Q: What does PBEsol give for orthorhombic Al5AuMoTa [Pmm2, #25] (+0.5% biaxial strain in the (100) plane)?
A: The volume is 15 Å³/atom.

Task: estimate the r2SCAN result for tetragonal Al2GaMgZn [I4mm, #107].
Answer: volume 18 Å³/atom

Q: What does r2SCAN give for orthorhombic HfMoO5 [Amm2, #38] (at 2 GPa)?
A: The volume is 14 Å³/atom.

Q: What does PET-OMAD-S+D3(BJ) (machine-learned potential) give for triclinic C12H12N2Te2 [P-1, #2] (at 3 GPa)?
A: The volume is 9 Å³/atom.
Measurements on C12H12N2Te2 (P-1) at ambient pressure find a volume of 11.63 Å³/atom (93 K, diffraction).

Q: What does PBEsol give for BaPbScTiO6 [F-43m]?
A: The volume is 13 Å³/atom.

Task: estimate the HSE06 result for hexagonal gallium(III) selenide [P6_1, #169].
Answer: volume 26 Å³/atom
When Ga2Se3 (Cc) is measured, the volume is 24.56 Å³/atom (diffraction).

Q: What does rVV10 give for tetragonal mercury(II) molybdate [I4_1/a, #88]?
A: The volume is 13 Å³/atom.
In experiments on HgMoO4 (C2/c), the volume is 13.58 Å³/atom (diffraction).

Task: estimate the r2SCAN result for hexagonal tantalum nitride [P6_3mc, #186].
Answer: volume 13 Å³/atom
When TaN (P6/mmm) is measured, the volume is 11.31 Å³/atom (diffraction).

Q: What does PBEsol give for TaIrCo6 [P4/mmm]?
A: The volume is 11 Å³/atom.

Task: estimate the r2SCAN result for hexagonal MoNiSb2 [P6_3/mmc, #194].
Answer: volume 19 Å³/atom

Q: What does r2SCAN give for tetragonal Ir2LuTi2 [I4/mmm, #139]?
A: The volume is 19 Å³/atom.

Task: estimate the PBEsol result for orthorhombic AuNaS [Cmcm, #63].
Answer: volume 23 Å³/atom

Q: What does MACE-MPA-0 (machine-learned potential) give for trirutile O6Ta2V (+1% biaxial strain in the (001) plane) (remark: not the ground state)?
A: The volume is 12 Å³/atom.
In the lab, unstrained O6Ta2V (P42/mnm) shows a volume of 11.05 Å³/atom (diffraction).

Task: estimate the MACE-MPA-0 (machine-learned potential) result for tetragonal Cs2I6InY [P4/mmm, #123].
Answer: volume 52 Å³/atom

Task: estimate the MACE-MPA-0 (machine-learned potential) result for tetragonal BaIrPtSi2 [I-4m2, #119] (remark: doubtful: it relaxed to a cell whose proportions differ from the given one's by over 8%).
Answer: volume 21 Å³/atom

Task: estimate the PET-OMat-S (machine-learned potential) result for tetragonal Fe6Ni7Pt [P4/mmm, #123].
Answer: volume 12 Å³/atom

Q: What does HSE06 give for rhombohedral Ge3Pt2Se5 [R-3m, #166] (at 12 GPa)?
A: The volume is 18 Å³/atom.

Q: What does PET-MAD-S 1.6+D3(BJ) (machine-learned potential) give for rhombohedral ordered Mg0.25Cd0.25Hg0.5Te [R3m, #160]?
A: The volume is 34 Å³/atom.

Task: estimate the Stillinger-Weber (force field) result for monoclinic ordered Cd0.8Zn0.2S0.6Te0.4 [Cm, #8].
Answer: volume 27 Å³/atom

Task: estimate the r2SCAN result for ScMnPd4 [F-43m].
Answer: volume 17 Å³/atom

Q: What does HSE06 give for Ga8P7Sb [I-42m] (+1.6% biaxial strain in the (001) plane)?
A: The volume is 22 Å³/atom.

Task: estimate the rVV10 result for C2P2O6Te2 [C2/c] (at 6 GPa).
Answer: volume 13 Å³/atom

Q: What does r2SCAN give for GePbC [I-4m2]?
A: The volume is 20 Å³/atom.

Task: estimate the MACE-MPA-0 (machine-learned potential) result for orthorhombic CaCl8MgSr2 [Cmmm, #65] (+2% biaxial strain in the (100) plane).
Answer: volume 31 Å³/atom